Calculated properties

BaF2 [P4/nmm, no. 129]
functional: DFT-PBE
volume: 19 Å³/atom
experiment: BaF2 (Fm-3m): volume = 19.86 Å³/atom (diffraction)

Cu2SnS3 [Imm2, no. 44]
functional: r²SCAN+rVV10
volume: 20 Å³/atom
experiment: Cu2SnS3 (Cc): volume = 20.11 Å³/atom (diffraction)

Ni2FeCl7 [P1]
functional: r²SCAN+rVV10
volume: 21 Å³/atom

LiAuF4 [P-42c, no. 112]
functional: DFT-r2SCAN
volume: 19 Å³/atom
experiment: LiAuF4 (C2/c): volume = 12.22 Å³/atom (diffraction)

AgCl3 [P-421m, no. 113]
functional: DFT-PBE
volume: 33 Å³/atom

HgPtS2 [P21/c, no. 14]
functional: DFT-r2SCAN
volume: 21 Å³/atom

CsNiZnP4 [I-4m2, no. 119]
functional: DFT-r2SCAN
volume: 20 Å³/atom

Ba2Mn2NiSb4 [P4mm, no. 99]
functional: DFT-PBE
volume: 27 Å³/atom

Na2Mn9O18 [Pbam]
functional: r²SCAN+U
volume: 11 Å³/atom

La4O4Se3 [P-1]
functional: r²SCAN+rVV10
volume: 21 Å³/atom
experiment: La4O4Se3 (Amm2): volume = 21.02 Å³/atom (298 K, diffraction)

ZrCuAl [Imma, no. 74]
functional: DFT-PBEsol
volume: 16 Å³/atom

Li3NiMn2O6 [C2, no. 5]
functional: r²SCAN+U
volume: 9 Å³/atom

NbS2Cl2 [C2/m, no. 12]
functional: HSE06+D3
volume: 21 Å³/atom
experiment: volume = 21.75 Å³/atom (diffraction)

Tl2LuYTe4 [I-42m, no. 121]
functional: r²SCAN+rVV10
volume: 34 Å³/atom

K2PbO2 [Cm, no. 8]
functional: HSE06+D3
volume: 21 Å³/atom

Cs2AuInBr6 [Fm-3m, no. 225]
functional: r²SCAN+rVV10
volume: 33 Å³/atom

Li4LaNi2N3 [R-3m]
functional: DFT-r2SCAN
volume: 12 Å³/atom

Cs2ZnS2 [Ibam, no. 72]
functional: DFT-r2SCAN
volume: 32 Å³/atom

KV3Te3 [P-1, no. 2]
functional: DFT-r2SCAN
volume: 27 Å³/atom

KMg(CO3)(HCO3)·H2O [P1]
functional: PBE0
volume: 10 Å³/atom

BaFe(SO4)2 [C2/m, no. 12]
functional: r²SCAN+U
volume: 14 Å³/atom

Sr3Ho4O9 [R32, no. 155]
functional: DFT-r2SCAN
volume: 16 Å³/atom

Re3S4Br [P-1]
functional: r²SCAN+rVV10
volume: 21 Å³/atom

BaCo2(PO4)2·H2O [C2, no. 5]
functional: r²SCAN+U
volume: 12 Å³/atom

Cs2CdI4 [Fd-3m, no. 227]
functional: r²SCAN+rVV10
volume: 53 Å³/atom
experiment: Cs2CdI4 (P21/m): volume = 48.51 Å³/atom (diffraction)

Zr2N2Se [P-3m1, no. 164]
functional: r²SCAN+rVV10
volume: 15 Å³/atom

BeGa2Se4 [I-4, no. 82]
functional: r²SCAN+rVV10
volume: 22 Å³/atom

YbBi2O4Br [P4/mmm, no. 123]
functional: DFT-r2SCAN
volume: 17 Å³/atom
experiment: volume = 16.91 Å³/atom (diffraction)

Ac2NiMnO6 [P4/mmm, no. 123]
functional: r²SCAN+U
volume: 12 Å³/atom

AcIBr2 [P21/m, no. 11]
functional: rev-vdW-DF2
volume: 35 Å³/atom

Sc3Pd3BeSi2 [P-62m, no. 189]
functional: DFT-r2SCAN
volume: 16 Å³/atom

LaYAg2Te4 [P-3m1, no. 164]
functional: r²SCAN+rVV10
volume: 30 Å³/atom